Calculated properties

According to PBEsol, Mg$_2$AuAg (space group P4/mmm) has a ΔE$_f$ of -0.4 eV per atom.

According to PBEsol, ordered AlSiAs$_{0.5}$P$_{0.5}$ (space group Cm) has a V/N of 21 Å³/atom.

At the HSE06+D3(BJ) level, cinnabar (HgS) (space group P3221) (-1.6% biaxial strain in the (11-20) plane) shows a V/N of 22 Å³/atom. Experimentally, unstrained HgS (P3221) has a volume of 23.55 Å³/atom (diffraction).

At the PBEsol level, ordered MgS$_{0.4}$Te$_{0.6}$ (space group I$\bar{4}$m2) shows a frequency of the lowest Γ-point optical mode (negative values denote imaginary frequencies) of 38.97 cm^-1, a ⟨ε$_∞$⟩ of 5.258, a long-wavelength index of refraction (isotropic average) of 2.293 and a birefringence Δn (n$_e$ − n$_o$) of 0.011.

At the r2SCAN level, Hf$_2$AgNi$_3$Al$_2$ (space group P$\bar{4}$m2) shows a ΔE$_f$ of -0.5 eV per atom.

According to HISS+SOC, Ag2SiSe2Te (space group Cmc21) has a theoretical band gap of 1.9 eV.

At the PBEsol level, ordered SrSe$_{0.5}$Te$_{0.5}$ (space group R$\bar{3}$m) shows a V/N of 33 Å³/atom.

According to HSE06, Ca$_3$AgGa$_2$ (space group P4/mmm) has a theoretical band gap of 0.0 eV.

According to rMS-RPBEl, YFe$_2$Ge$_2$ (space group I4/mmm) (remark: doubtful: it relaxed to a cell whose proportions differ from the given one's by over 8%) has a V/N of 17 Å³/atom.

According to HSE06, LiTaIrIn (space group F$\bar{4}$3m) has a theoretical band gap of 1.6 eV.

At the r2SCAN level, IrGe$_2$ (space group Fm$\bar{3}$m) shows a near-Fermi-level density of states (DOS, window half-width ≈ 0.2 eV) of 0.400 states/eV per atom and a mean Fermi speed of 7.455 10⁵ m/s.

According to LDA, TiPS (space group P4/nmm) has a near-Fermi-level density of states (DOS, window half-width ≈ 0.2 eV) of 0.495 states/eV per atom.

According to r2SCAN, ScZrNiZn (space group P4mm) has a V/N of 17 Å³/atom.

According to TM, Au$_2$AgSn (space group I$\bar{4}$m2) has a V/N of 18 Å³/atom.

At the MS-PBEl level, ordered Ba$_{0.5}$Ca$_{0.5}$IrN (space group P$\bar{4}$m2) shows a ΔE$_f$ of -0.4 eV per atom.

At the PBEsol level, Cu2Ga2Sn (space group P-3m1) shows a ΔE$_f$ of 0.0 eV per atom.

According to SCAN, MgSeO$_4$ (space group I$\bar{4}$) has a theoretical band gap of 5.0 eV.

At the MS-PBEl level, TaCr$_2$ (space group I4$_1$/amd) shows a V/N of 13 Å³/atom. When TaCr2 (P63/mmc) is measured, the volume is 14.11 Å³/atom (diffraction).

According to HSE06, Co$_2$NiAl$_3$ (space group C2/m) (-4.5% biaxial strain in the (001) plane, other dimensions held) has a frequency of the lowest Γ-point optical mode (negative values denote imaginary frequencies) of 205.9 cm^-1.

At the SOGGA level, hcp Cd (at 1.5 GPa) shows a near-Fermi-level density of states (DOS, window half-width ≈ 0.2 eV) of 0.224 states/eV per atom, a mean Fermi speed of 13.79 10⁵ m/s, a ħω_p (directional average) of 8.174 eV, a Drude plasma frequency for light polarized in the basal plane of 7.719 eV, a Drude plasma frequency for light polarized along c of 9.016 eV and a ρ$_{0λ}$ averaged over transport directions of 11.66 10⁻¹⁶ Ω m².

According to HSE06, Ti$_4$PdAu (space group Cmmm) has a ΔE$_f$ of -0.4 eV per atom.

According to r2SCAN, NiPtAg2O4 (space group P2/m) (+1.5% uniaxial strain along [010]) has a theoretical band gap of 0.5 eV.

At the rVV10 level, FeC$_2$N$_2$Se$_2$ (space group C2/m) (remark: not the ground state) shows a V/N of 18 Å³/atom.

According to PBEsol, K2MgH3F (space group Immm) has a frequency of the lowest Γ-point optical mode (negative values denote imaginary frequencies) of 109.1 cm^-1, a ⟨ε$_∞$⟩ of 2.864 and a long-wavelength index of refraction (isotropic average) of 1.692.